First-principles data

* KNa2Au3SbP (R3m, rhombohedral), +0.8% (0001) biaxial strain: PET-OMat-S (machine-learned potential) (remark: without LO-TO splitting) highest phonon wavenumber at q = 0 (without LO–TO splitting) 319 1/cm
* alpha-quartz GeO2 (P3_121, trigonal), -3% (0001) biaxial strain: rigid-ion Morse (force field) (remark: without LO-TO splitting) highest phonon wavenumber at q = 0 (without LO–TO splitting) 1037 1/cm [experiment: unstrained GeO2 (P3121): highest zone-centre phonon = 960 cm⁻¹ (Raman)]
* Ga3AlAs3N (Pmm2, orthorhombic): DFT-HSE06 (remark: without LO-TO splitting) highest phonon wavenumber at q = 0 (without LO–TO splitting) 528 1/cm
* Fe6SiGe2 (P-62m): DFT-HSE06 (remark: doubtful: the run may have ended in a false, metastable or unconverged electronic or spin state; without LO-TO splitting) highest phonon wavenumber at q = 0 (without LO–TO splitting) 357 1/cm
* Rb2LiAlF6 (Fm-3m): DFT-r2SCAN (remark: without LO-TO splitting) highest phonon wavenumber at q = 0 (without LO–TO splitting) 544 1/cm
* Y4Au3Li (P4/mmm), -1.2% biaxial strain in the (001) plane: DFT-r2SCAN (remark: without LO-TO splitting) highest phonon wavenumber at q = 0 (without LO–TO splitting) 328 1/cm
* lead tin selenide Pb3SnSe4 (R-3m, rhombohedral): PET-OMAD-S (machine-learned potential) (remark: without LO-TO splitting) highest phonon wavenumber at q = 0 (without LO–TO splitting) 144 1/cm
* Sn4MgSe2Te3 (R3m, rhombohedral), at the lattice parameters of Pb4MgSe2Te3: MACE-MPA-0 (machine-learned potential) (remark: without LO-TO splitting) highest phonon wavenumber at q = 0 (without LO–TO splitting) 167 1/cm
* Sc4AsSb2Bi (P2/m, monoclinic), (001) plane strained biaxially by -3.6%, remaining dimensions unchanged: PET-OMAD-S (machine-learned potential) (remark: without LO-TO splitting) highest phonon wavenumber at q = 0 (without LO–TO splitting) 283 1/cm
* tungsten ruthenium nitride WRuN (P2/m, monoclinic): PET-OMAD-S (machine-learned potential) (remark: without LO-TO splitting) highest phonon wavenumber at q = 0 (without LO–TO splitting) 669 1/cm
* Sr2PtO4 (Cmmm): MACE-MPA-0 (machine-learned potential) (remark: without LO-TO splitting) highest phonon wavenumber at q = 0 (without LO–TO splitting) 495 1/cm
* RbBa2O6At (R-3, rhombohedral): DFT-PBEsol (remark: without LO-TO splitting) highest phonon wavenumber at q = 0 (without LO–TO splitting) 633 1/cm